DFT results

orthorhombic Sb₂O₂S (Pnnm)
functional: PBEsol
θD from the mean sound velocity: 315.5 K

LiSr2CuSb2 (P-6m2)
functional: r2SCAN
density: 5.011 g cm⁻³
nearest-neighbor distance averaged over all atoms: 2.930 Å
unit-cell parameter a: 4.630 Å
lattice constant c: 8.734 Å
Sb-site bond length averaged over the 3 nearest neighbours: 2.673 Å

CsAg2Cl3 (Immm)
functional: SCAN0
theoretical direct gap Eg,dir: 4.602 eV

rhombohedral ordered In₀.₆Al₀.₄P₀.₆As₀.₄ (R3m)
functional: TASK
theoretical bandgap energy: 1.83 eV

tetragonal AgHg₂GaS₄ (I-42m), (001) in-plane biaxial strain of +2%
functional: r2SCAN
minimum optical phonon frequency ω_min at the Γ point (imaginary modes negative): 24.46 cm-1

triclinic TaS₂IBr (P-1)
functional: vdW-DF3-opt2
volume per atom: 26.2 Å^3/atom

trigonal zinc silicon nitride (P3m1), pressurized to 12 GPa
functional: HSE06
theoretical direct gap Eg,dir: 2.396 eV

Sc2NbVO7 (Cm)
functional: vdW-DF-cx
remark: doubtful: it includes the strain energy of another functional's geometry
formation enthalpy: -3.13 eV per atom

Th3P4-type trihafnium tetranitride, +1.5% [110] uniaxial strain
functional: GW (G0W0@r²SCAN)
theoretical direct gap Eg,dir: 1.592 eV
experiment: unstrained Hf3N4 (cubic Th3P4 type, I-43d): band gap 1.8 eV (nearly direct; spectroscopy combined with theory, soft X-ray spectroscopy)

orthorhombic silver orthothiophosphate (Pmn2₁), (100) in-plane biaxial strain of -1%
functional: PET-MAD-S 1.6 (machine-learned potential)
volume per atom: 21.1 Å^3/atom
experiment: unstrained Ag3PS4 (Pmn21): volume 21.32 Å³/atom (diffraction)

rhombohedral caesium hexafluoroosmate(V) (R-3m), applied [1-100]–[11-20] shear of +3.6%
functional: r2SCAN
net magnetic moment μ: 0.38 μB per atom

tetragonal Ti₂SiAsTe₂ (P-4m2)
functional: HSE06+D3(BJ)
volume per atom: 18.9 Å^3/atom

tetragonal Rb₂GeF₄Br₂ (I4/mmm)
functional: PET-MAD-S 1.6+D3(BJ) (machine-learned potential)
formation enthalpy: -2.49 eV per atom

orthorhombic ordered Mg₀.₅Hg₀.₅Se (Pmn2₁)
functional: HSE06
remark: without LO-TO splitting
maximum zone-center phonon frequency (no LO-TO splitting): 261 cm-1

tetragonal Ba₂Cu (I4/mmm)
functional: HSE06
minimum optical phonon frequency ω_min at the Γ point (imaginary modes negative): 47.83 cm-1

LiSrCuF6 (P312), +2.25% uniaxial strain along [1-100]
functional: PBEsol
largest local magnetic moment (spin contribution): 1.128 Bohr magnetons
energy difference ΔE with respect to the unstrained lattice: 1.073 meV atom⁻¹
uniaxial stress (+ tensile, − compressive): 1.164 GPa

rhombohedral Sr₄As₂HBr (R-3m)
functional: TPSS
me*: 0.70 m_0

SrGe2Se3 (P-3m1)
functional: optB88-vdW
minimum optical phonon frequency ω_min at the Γ point (imaginary modes negative): -60.66 cm-1

tetragonal platinous sulfide (P4₂/m), -3% [110] uniaxial strain
functional: PBEsol
theoretical direct gap Eg,dir: 0.254 eV
experiment: PtS (tetragonal, B17, P42/mmc): band gap 0.64 eV (polycrystal, thermal gap, p-type)

tetragonal AgCuCdSiTe₄ (I-4), (110) in-plane biaxial strain of +2%
functional: LDA
volume per atom: 28.7 Å^3/atom

monoclinic BiSb₃O₈ (C2), (001) in-plane biaxial strain of +2%
functional: MS1
volume per atom: 13.5 Å^3/atom

rhombohedral CdPbF₆ (R-3)
functional: HSE12s
theoretical direct gap Eg,dir: 4.703 eV

cubic Ir₂CuGa (Fm-3m), lattice parameters set to Ir₂CuAl values
functional: r2SCAN
remark: without LO-TO splitting
maximum zone-center phonon frequency (no LO-TO splitting): 233 cm-1

LaCoIrGe2 (I-4m2)
functional: WC
electronic density of states near the Fermi level (within about 0.2 eV): 0.571 states/eV per atom